At the BEEF-vdW level, RbKAuBi in P2$_1$/m, monoclinic shows a formation energy of -0.46 eV atom⁻¹. At the r²SCAN level, SrMg$_2$InAl in I4mm, tetragonal shows a formation energy of -0.27 eV atom⁻¹. At the PBEsol level, In$_2$GaAl$_3$Sb$_6$ in P$\bar{4}$m2, tetragonal shows a formation energy of -0.09 eV atom⁻¹. According to r²SCAN, ordered In$_{0.5}$Al$_{0.25}$Ga$_{0.25}$Sb$_{0.25}$As$_{0.75}$ in Cm, monoclinic has a formation energy of -0.38 eV atom⁻¹. According to MACE-MPA-0 (machine-learned potential), AuMnSb in P4/nmm, tetragonal (remark: not the ground state) has a formation energy of 0.18 eV atom⁻¹. At the MACE-MPA-0 (machine-learned potential) level, Zr2VC2N in I4/mmm shows a formation energy of -0.84 eV atom⁻¹. According to r²SCAN, TaRu$_5$Si$_4$ in P4/mmm, tetragonal has a formation energy of -0.62 eV atom⁻¹. According to r²SCAN, Ta$_3$Ti$_2$CN$_4$ in P3m1, trigonal has a formation energy of -1.23 eV atom⁻¹. At the r²SCAN level, NiGaP in F$\bar{4}$3m, cubic shows a formation energy of -0.32 eV atom⁻¹. According to SOGGA, Pd$_3$TeS$_4$Se in R3, rhombohedral (remark: doubtful: it includes the strain energy of another functional's geometry) has a formation energy of -0.29 eV atom⁻¹. According to PET-OMAD-S (machine-learned potential), HfSnTe4 in I-4 has a formation energy of -0.19 eV atom⁻¹. In the lab, PtGe (Pnma) shows a formation enthalpy of -90.79 kJ/mol (direct synthesis calorimetry). At the PET-MAD-S 1.6 (machine-learned potential) level, orthorhombic platinum monogermanide shows a formation energy of -0.46 eV atom⁻¹. According to HSE06, AgAlO2 in P63/mmc (remark: doubtful: it includes the strain energy of another functional's geometry) has a formation energy of -2.07 eV atom⁻¹. At the HSE06 level, ordered LaAs$_{0.5}$Sb$_{0.5}$ in P4/mmm, tetragonal shows a formation energy of -1.62 eV atom⁻¹. According to PET-MAD-S 1.6 (machine-learned potential), Sc$_3$As$_2$S in Immm, orthorhombic has a formation energy of -1.80 eV atom⁻¹. According to HSE06, ordered LiTlS$_{0.5}$Te$_{1.5}$ in C2, monoclinic has a formation energy of -0.59 eV atom⁻¹. According to HSE06, BaSrCo$_3$O$_5$ in Amm2, orthorhombic (remark: doubtful: the cell isn't fully relaxed) has a formation energy of -1.79 eV atom⁻¹. At the r²SCAN level, TiAsH in F-43m shows a formation energy of -0.07 eV atom⁻¹. At the MACE-MPA-0 (machine-learned potential) level, TaRuFe$_4$ in F$\bar{4}$3m, cubic shows a formation energy of -0.11 eV atom⁻¹. According to vdW-DF3-opt2, ordered In$_{0.4}$Al$_{0.6}$P in I$\bar{4}$m2, tetragonal has a formation energy of -0.45 eV atom⁻¹. According to PBEsol, MgScRuCu in F$\bar{4}$3m, cubic has a formation energy of -0.19 eV atom⁻¹. According to PBEsol, MgAg$_2$SnSe$_3$Te in Cm, monoclinic has a formation energy of -0.39 eV atom⁻¹. At the PET-MAD-S 1.6 (machine-learned potential) level, WPt$_3$ in P4/mmm, tetragonal shows a formation energy of -0.21 eV atom⁻¹. According to r2SCAN+SOC, WRu$_2$Ir in Cmcm, orthorhombic has a formation energy of -0.24 eV atom⁻¹. When CdGeP2 (I-42d) is measured, the formation enthalpy is -97.2 kJ/mol. At the SevenNet-l3i5 (machine-learned potential) level, chalcopyrite cadmium germanium phosphide shows a formation energy of -0.11 eV atom⁻¹. According to PBEsol, AlY$_2$LuO$_6$ in P3m1, trigonal has a formation energy of -3.26 eV atom⁻¹. According to PBEsol, Sc$_4$CuAgGa$_6$ in Fmm2, orthorhombic has a formation energy of -0.58 eV atom⁻¹. At the PBEsol level, ScNi$_4$Zn in F$\bar{4}$3m, cubic shows a formation energy of -0.42 eV atom⁻¹. According to AM05, V$_2$Os$_3$ in I4/mmm, tetragonal has a formation energy of -0.05 eV atom⁻¹. According to r2SCAN+rVV10, CdPbF$_6$ in R$\bar{3}$, rhombohedral has a formation energy of -2.27 eV atom⁻¹. At the PBEsol level, BaTiPb$_2$O$_6$ in P4mm, tetragonal shows a formation energy of -2.05 eV atom⁻¹. At the HSE06 level, K$_2$CdSiS$_3$Te in Cm, monoclinic shows a formation energy of -0.92 eV atom⁻¹.